rhombohedral Cd3MnSe4 (space group R3m) was studied in HSE12s (remark: not the ground state), where its computed band gap equals 1.54 eV.
Within DFT-LDA, monoclinic BaBi2S2O4 (space group C2) is found to have a computed band gap of 0.80 eV.
Within MS1, BaZnBO3F (space group P-6) is found to have a computed band gap of 4.19 eV. Experimentally, it has an optical gap of 5.56 eV (UV cut-off).
Within MGGAC, trigonal Sr2CdI6 (space group P-31m) (under an applied pressure of 4.5 GPa) is found to have a computed band gap of 3.16 eV.
chalcopyrite CuAlS2 (space group I-42d) (-3% biaxial strain in the (110) plane) was studied in r2SCAN meta-GGA, where its computed band gap equals 1.98 eV. Experiment gives unstrained CuAlS2 (chalcopyrite, I-42d) a band gap of 3.46 eV.
Within HISS, tetragonal AgZn2AlTe4 (space group I-42m) is found to have a computed band gap of 2.42 eV.
Within rMS-RPBEl, monoclinic BaSr2MgTe4 (space group P2/m) is found to have a computed band gap of 1.77 eV.
Mg2ZnI6 (space group C2/m) was studied in vdW-DF-C09, where its computed band gap equals 2.30 eV.
Within HISS, cubic V2CrFe (space group Fm-3m) is found to have a computed band gap of 0.00 eV.
Within HSE06 hybrid DFT, HfS (space group I41md) (remark: doubtful) is found to have a computed band gap of 0.36 eV.
Within r2SCAN meta-GGA, tetragonal FrLiHgS2 (space group I-4m2) (+2.25% shear, axes [110] and [001]) is found to have a computed band gap of 1.52 eV.
Within TPSS, Ta4Mo (space group R-3m) is found to have a computed band gap of 0.00 eV.
Within HSE12s, NbCoSi2 (space group P4/nmm) is found to have a computed band gap of 0.00 eV.
Within HSE06 hybrid DFT, monoclinic CsLaTi2O6 (space group C2/m) is found to have a computed band gap of 5.10 eV.
Within optB86b-vdW, monoclinic Sn5Ge3Si2 (space group Cm) is found to have a computed band gap of 0.00 eV.
Within HSE06 hybrid DFT, cubic Cd3ZnO4 (space group P-43m) ((110) in-plane biaxial strain of +1%) is found to have a computed band gap of 1.20 eV. In experiments on unstrained Cd3ZnO4 (alloy, Fm-3m), the optical gap is 2.8 eV.